Simulation summary

Compound  Symmetry  System  Functional  Result  measured
CeLuPaO6  Imm2  -  r2SCAN+U  calculated E_g^dir 2.29 eV  -
beryllium arsenide  P-4m2  -  DFT (PBE)  volume per atom 14.8 Å³/atom  -
PaOs2B2  Fddd  -  DFT (PBEsol)  ΔE_f -0.37 eV/atom  -
TaOsSb  F-43m  -  r2SCAN meta-GGA  modulus of elasticity in shear 83.8 GPa; E-modulus 221 GPa  -
orthorhombic Ca3AsN  -  -  DFT (PBE)  net spin moment 0.00 Bohr magnetons per atom  -
Hg2P2Se6  C2/c  -  r2SCAN+D4  net spin moment 0.00 Bohr magnetons per atom  -
NaC6  P63/mmc  compare: mixture  PBEsol against the same mixture  PBEsol decomposition energy ΔE_decomp (compound minus competing-phase mixture) 14 meV atom⁻¹  -
KYS2  R-3m  -  r2SCAN+rVV10  volume per atom 25.5 Å³/atom  volume 25.54 Å³/atom (293 K, diffraction)
SrPdSb  Pnma  -  r2SCAN+rVV10  ΔE_f -0.99 eV/atom  -
BiCoSe2S  Pnma  -  r2SCAN+rVV10  ΔE_f -0.38 eV/atom  -
Na13Hg5  P-3m1  -  DFT (PBE)  ρ_calc 4.20 g/cm3; formation energy with respect to competing phases 25 meV atom⁻¹; cohesive energy per atom 0.98 eV/atom; density of states at the Fermi energy 0.42 per eV per atom  -
potassium nitrite  Cm  -  r2SCANh  volume per atom 18.0 Å³/atom  volume 18.41 Å³/atom (diffraction)
FeInBr3  Pnma  -  r2SCAN+U+rVV10  maximal altermagnetic spin-splitting energy 0.08 eV; mean altermagnetic band splitting 0.004 eV; altermagnetic (AM) stabilisation energy ΔE = min(E_non-AM) − min(E_AM) 0.3 meV per magnetic atom  -
BiMnTaO6  P312  -  r2SCAN+U  largest atomic magnetic moment 2.63 Bohr magnetons; saturation magnetization 0.00 T; energy advantage of parallel spin alignment over the best alternative arrangement -2.6 meV per magnetic atom  -
HfZnGa3  P4/mmm  -  DFT (PBE)  B_0 88 GPa  -
KAgO  I4/mmm  -  r2SCAN+rVV10  ρ_calc 4.21 g/cm3; formation energy with respect to competing phases -26 meV atom⁻¹; cohesive energy per atom 3.20 eV/atom  KAgO (tetragonal, I-4): density 4.01 g/cm³ (directly measured density)
Heusler Co2NbAl  -  -  r2SCAN meta-GGA  volume per atom 13.1 Å³/atom  -
EuRu4B4  P42/nmc  -  DFT (PBE)  volume per atom 11.9 Å³/atom  -
LuScFe4  F-43m  -  r2SCAN meta-GGA  ΔE_f -0.11 eV/atom  -
Cs4Au2SbP  Amm2  -  HSE06 hybrid DFT  calculated E_gap 1.55 eV  -
Na5InO4  Fmmm  spin-unpolarized  r2SCAN meta-GGA  ρ_calc 3.21 g/cm3; cohesive energy per atom 3.31 eV/atom  -
orthorhombic beryllium silicon nitride  Pna21  -  r2SCAN, static, by perturbation theory  powder d_eff in the static limit 1.11 pm/V; max. static d_eff (all polarizations parallel) 1.36 pm/V  -
cesium chromium tribromide  C2/c  -  r2SCAN+U  volume per atom 33.2 Å³/atom  CsCrBr3 (P63mc): volume 32.44 Å³/atom (diffraction)
HfRhSi  Pnma  -  r2SCAN meta-GGA  B_0 204 GPa  -